Simulation summary

## Ba2RuNbO6 (P4/mmm, tetragonal), (110) biaxial strain, ε_∥ = +3%, ε_⊥ = 0
GGA-PBEsol results
N(E) within ~0.2 eV of E_F: 0.317 states/eV per atom
electron spin polarization in an energy window around E_F: -20.65 %
largest atomic spin magnetic moment: 0.648 μB
ΔE vs. the undeformed cell: 28.39 meV per atom
mean in-plane stress (negative in compression): 10.85 GPa

## Pb2RuTaO6 (Pmm2, orthorhombic)
LDA results
N(E) within ~0.2 eV of E_F: 0.352 states/eV per atom
electron spin polarization in an energy window around E_F: -29.08 %
largest atomic spin magnetic moment: 0.619 μB

## Cr3Si-type Mo3Si
LDA results
remark: doubtful
N(E) within ~0.2 eV of E_F: 0.489 states/eV per atom

## YCuCoP2 (I-4m2), -4.5% uniaxial strain along [001], other dimensions held
GGA-PBE results
N(E) within ~0.2 eV of E_F: 0.338 states/eV per atom
ΔE vs. the undeformed cell: 22.08 meV per atom
uniaxial stress (+ tensile, − compressive): -11.44 GPa

## TaTi3Si4 (Pmmm, orthorhombic), [100] axis strained uniaxially by -0.8%
SCAN results
N(E) within ~0.2 eV of E_F: 0.519 states/eV per atom

## TiReS4, sheet, under an in-plane biaxial strain of +1.5%
PBEsol+SOC results
N(E) within ~0.2 eV of E_F: 0.289 states/eV per atom

## RuRh (C2, monoclinic), (010) in-plane biaxial strain of +1%
r²SCAN results
N(E) within ~0.2 eV of E_F: 0.962 states/eV per atom
mean in-plane stress (negative in compression): 5.992 GPa

## TiZrCu (I4mm, tetragonal)
r²SCAN results
N(E) within ~0.2 eV of E_F: 0.543 states/eV per atom
⟨v_F⟩: 3.532 10⁵ m/s

## MgNiPCl (I-4m2, tetragonal)
RPBE results
N(E) within ~0.2 eV of E_F: 0.819 states/eV per atom

## GdCo3B2 (P6/mmm)
GGA-PBE results
N(E) within ~0.2 eV of E_F: 0.558 states/eV per atom
electron spin polarization in an energy window around E_F: 3.81 %
largest atomic spin magnetic moment: 7.142 μB

## Ba2AlTaSe6 (P4/mmm, tetragonal)
PW91 results
N(E) within ~0.2 eV of E_F: 0.221 states/eV per atom

## Ni3Sn2Sb2 (C2/m, monoclinic), in the unit cell of Ni3Sn2Bi2
LAK results
N(E) within ~0.2 eV of E_F: 0.427 states/eV per atom

## Sr2TiCrTe6 (P-3m1, trigonal)
GGA-PBEsol results
N(E) within ~0.2 eV of E_F: 0.577 states/eV per atom
electron spin polarization in an energy window around E_F: 10.92 %
largest atomic spin magnetic moment: 2.647 μB

## TaGe (F-43m, cubic)
GGA-PBE results
N(E) within ~0.2 eV of E_F: 0.855 states/eV per atom
⟨v_F⟩: 3.668 10⁵ m/s
c11: 98.04 GPa
c12: 84.80 GPa
c44: -11.62 GPa

## AgAu2 (Cmcm, orthorhombic)
revTPSS results
N(E) within ~0.2 eV of E_F: 0.293 states/eV per atom

## Li3Mg5 (P3m1, trigonal)
GGA-PBEsol results
N(E) within ~0.2 eV of E_F: 0.408 states/eV per atom

## TaTiSi2 (Cmmm, orthorhombic), (010) in-plane biaxial strain of +1.6%
GGA-PBEsol results
N(E) within ~0.2 eV of E_F: 0.524 states/eV per atom

## BaPd2CSe (P4mm), +2% biaxial strain in the (100) plane
GGA-PBE results
N(E) within ~0.2 eV of E_F: 0.371 states/eV per atom

## Zr4AlInN2 (P-6m2, hexagonal), in the unit cell of Ti4AlInN2
LDA results
N(E) within ~0.2 eV of E_F: 0.316 states/eV per atom

## Ti3Co3Ge2Si (P-6, hexagonal), (0001) in-plane biaxial strain of -2%
GGA-PBE results
N(E) within ~0.2 eV of E_F: 0.678 states/eV per atom
ΔE vs. the undeformed cell: 9.289 meV per atom
mean in-plane stress (negative in compression): -5.804 GPa

## ZrTi2Si2Ge (Cmmm), +1.5% uniaxial strain along [100], other dimensions held
rev-vdW-DF2 results
N(E) within ~0.2 eV of E_F: 0.553 states/eV per atom
ΔE vs. the undeformed cell: 2.481 meV per atom
uniaxial stress (+ tensile, − compressive): 3.152 GPa

## HfVS3Se, sheet
GGA-PBEsol results
N(E) within ~0.2 eV of E_F: 0.407 states/eV per atom
electron spin polarization in an energy window around E_F: 80.91 %
largest atomic spin magnetic moment: 1.258 μB

## PdCu3InBi (P-6m2, hexagonal), P = 8 GPa
LDA results
remark: doubtful
N(E) within ~0.2 eV of E_F: 0.312 states/eV per atom

## B1 HfN
GGA-PBE results
N(E) within ~0.2 eV of E_F: 0.308 states/eV per atom
⟨v_F⟩: 10.74 10⁵ m/s
VRH shear modulus G: 162.6 GPa
E_VRH: 406.2 GPa
c11: 584.8 GPa
c12: 112.2 GPa
expt.: shear modulus = 202 GPa (cubic), Young's modulus = 420 GPa (ceramic, 298 K, stoichiometric, porosity unknown), C11 = 679 GPa (rock salt), C12 = 119 GPa (295 K, neutron scattering)

## MoWN2 (Imm2, orthorhombic)
AM05 results
N(E) within ~0.2 eV of E_F: 0.502 states/eV per atom
⟨v_F⟩: 6.104 10⁵ m/s

## Fe2Pt3Ni (P2/m), +4.5% shear strain between [001] and [010]
GGA-PBEsol results
N(E) within ~0.2 eV of E_F: 0.970 states/eV per atom
electron spin polarization in an energy window around E_F: -54.52 %
largest atomic spin magnetic moment: 2.955 μB

## SrVSn2Si2 (Amm2, orthorhombic), in the unit cell of SrTiSn2Si2
GGA-PBEsol results
N(E) within ~0.2 eV of E_F: 0.589 states/eV per atom
electron spin polarization in an energy window around E_F: 37.53 %
largest atomic spin magnetic moment: 2.163 μB

## CaHgI3 (R3c)
GGA-PBEsol results
N(E) within ~0.2 eV of E_F: 0.473 states/eV per atom

## LiMg2Sn (Cm, monoclinic), [100], [010] shear strain component = +4.5%
LDA results
N(E) within ~0.2 eV of E_F: 0.334 states/eV per atom
⟨v_F⟩: 8.882 10⁵ m/s
ΔE vs. the undeformed cell: 2.381 meV per atom
τ_shear: 0.808 GPa

## VN (P6_3mc, hexagonal)
GGA-PBE results
N(E) within ~0.2 eV of E_F: 0.505 states/eV per atom
⟨v_F⟩: 2.232 10⁵ m/s
E − E(WC-type): 353.8 meV per atom

## TiAlAs (Fdd2), +2.4% biaxial strain in the (001) plane
MS2 results
N(E) within ~0.2 eV of E_F: 0.350 states/eV per atom

## Sc2CO (R-3m), +1.6% biaxial strain in the (0001) plane
WC results
N(E) within ~0.2 eV of E_F: 0.063 states/eV per atom